Calculated properties

At the LDA level, LiVPtHg (F-43m) (remark: without LO-TO splitting) shows an ω_max(Γ) of 394 cm^-1.
According to GGA-PBEsol, Ag4Co (Ibam) (+1.5% uniaxial strain along [100]) has a net magnetic moment μ of 0.32 Bohr magnetons per atom.
At the WC level, Sc₄ZrCd₅ (P4/mmm, #123) shows a density of states within about 0.2 eV of the Fermi energy of 1.069 states/eV per atom.
At the SevenNet-l3i5 (machine-learned potential) level, β-mercury sulfide (+3.6% [110] uniaxial strain) shows a volume per atom of 27.3 Å³/atom. Measurements on unstrained HgS (F-43m) find a volume of 25.05 Å³/atom (diffraction).